First-principles data

Compound  Symmetry  Case  measured  Method  Remark  Result
Sc₃Ni₈In  P3m1  Lu at the Sc position (next to 1 In, 12 Ni and 3 Sc), with 16.7% lutetium  -  GGA-PBEsol  -  density of states within about 0.4 eV of the Fermi level 0.838 states/eV per atom
LaIrZn  Pnma  neutral La vacancy, supercell size: 24 atoms  -  rev-vdW-DF2  -  density of states within about 0.4 eV of the Fermi level 0.463 states/eV per atom
Zr₂Ge  P4/nmm  (001) facet, thickness t = 7.7 Å  -  r2SCAN+rVV10  doubtful: it includes the strain energy of another functional's geometry  surface energy 1.99 J/m2
HfTaNb₄N₆  P6̄m2  Bi at the Nb position (site 1 of 2), with 25% bismuth  -  r²SCAN  -  density of states within about 0.4 eV of the Fermi level 0.255 states/eV per atom
Ba₃Zn₄Ge₂  C2/m  neutral interstitial B atom, supercell size: 27 atoms  -  r²SCAN  -  largest shift of a host atom 0.581 Å
Y₂PdAu₃Ga₄  P4̄m2  neutral Au antisite on the Y site, supercell size: 30 atoms  -  r2SCAN+SOC  -  density of states within about 0.4 eV of the Fermi level 0.397 states/eV per atom
IrPt₁₁Ag₄  Amm2  small pair separation  -  HSE06  doubtful: it includes the strain energy of another functional's geometry  interaction energy of the pair (negative for attraction) -0.067 eV
Cu₃O₂F₂  P2₁/c  (010) facet, thickness t = 6.0 Å  -  HSE06  -  calculated band gap 2.89 eV
Ti₃B₃N  Cmcm  (001) facet, thickness t = 7.5 Å  -  LDA  -  density of states within about 0.2 eV of the Fermi level 0.481 states/eV per atom
Zr₃InC  Pm3̄m  Nb at the Zr position, with 16.7% niobium  -  HSE06  -  density of states within about 0.4 eV of the Fermi level 0.430 states/eV per atom
MgNbGa₂  P4/mmm  Cd at the Mg position, 1-in-8 replacement  -  SOGGA  doubtful: it includes the strain energy of another functional's geometry  substitution energy 0.40 eV
Nb₃Ni₂  I4/mmm  (110) facet, thickness t = 9.0 Å  -  rev-vdW-DF2  -  density of states within about 0.2 eV of the Fermi level 1.180 states/eV per atom
BiSeI  Pnma  (010) facet, thickness t = 6.3 Å  BiSeI (Pnma): electron affinity 4.1 eV (film, UPS ionisation energy minus the measured optical gap)  r²SCAN  -  electron affinity 4.12 eV
NaAg₂SbBr₆  R3  -  -  r²SCAN  -  lattice constant a 7.238 Å; lattice constant c 19.67 Å
Cd₃ZnS₂Se₂  P3m1  I at the Se position (next to 4 Cd), 1-in-8 replacement  -  r²SCAN  -  lattice constant a 4.179 Å; lattice constant c 13.95 Å; mean distance from the doped site to its 4 nearest neighbours 2.980 Å; change in volume per atom 2.938 %
Sc₂Rh₄Pt₂B  I4/mmm  neutral Pt vacancy, supercell size: 36 atoms  -  GGA-PBEsol  -  density of states within about 0.4 eV of the Fermi level 0.660 states/eV per atom
CaCuF₅  C2/c  O at the F position (site 1 of 3), with 5% oxygen  -  r²SCAN  not the ground state  lattice constant a 8.917 Å; lattice constant b 6.419 Å; lattice constant c 7.482 Å; mean distance from the doped site to its 2 nearest neighbours 1.926 Å; change in volume per atom 0.487 %
AgCdInS3  Cm  (010) surface, 8.1 Å film  -  r²SCAN  -  calculated band gap 1.69 eV
Pd₃Pb₂Te₂  Pmmn  neutral Pd vacancy (9-fold site), 28-atom supercell, elemental reference states  -  r2SCAN+rVV10  doubtful: it includes the strain energy of another functional's geometry  formation energy 0.98 eV
MgMoN2  P63/mmc  Cr substituting for Mg, 1 in 8  -  r²SCAN  -  substitution energy 2.09 eV
BaMnAl3  Pm-3m  -  -  PET-OMat-S (machine-learned potential)  -  volume 21.8 Å³/atom
La8Al2Ge  C2/m  (100) surface, 8.8 Å film  -  rev-vdW-DF2  doubtful: it includes the strain energy of another functional's geometry  surface energy 1.09 J/m2
TiWO₅  Cm  (010) facet, thickness t = 3.8 Å  -  PET-OMat-S (machine-learned potential)  -  surface energy 0.44 J/m2
C15 TaV2  Fd-3m  Zr substituting for V, 1 in 16  -  HSE06  -  density of states within about 0.4 eV of the Fermi level 0.773 states/eV per atom
Y₂Pd₂In  P4/mbm  Li at the Pd position, 1-in-12 replacement  -  optPBE-vdW  -  substitution energy 1.69 eV
MoPtPd  -  (110)-oriented film, thickness: approx. 11 Å, indexing: ordered cell  -  HSE06  -  density of states within about 0.2 eV of the Fermi level 0.594 states/eV per atom
FePt₃Ga  C2/c  -  -  HSEsol  -  calculated band gap 0.00 eV
Cr₂Rh₅  -  (001)-oriented film, film thickness ca. 10 Å, Miller–Bravais indices {11-23} in the underlying hexagonal lattice  -  optB88-vdW  -  magnetic moment 0.19 μB/atom
hcp Mg  P6₃/mmc  Sn on a lattice site, 1-in-36 replacement  -  LDA  doubtful: it includes the strain energy of another functional's geometry  substitution energy -0.28 eV
Cs₂RuF₂I₃Br  Fmm2  -  -  HSE06  -  calculated band gap 1.92 eV
CuBC₄N₄  P4̄3m  In at the B position, 1-in-4 replacement  -  HSE06  -  calculated widest gap near the Fermi level 4.663 eV; calculated gap between filled and empty levels 4.663 eV
Sc₃RuCo₂Ga₃  P31m  -  -  r²SCAN  -  density of states within about 0.4 eV of the Fermi level 0.733 states/eV per atom; spin polarisation near the Fermi level -20.51 %; largest spin moment on one atom 1.070 μB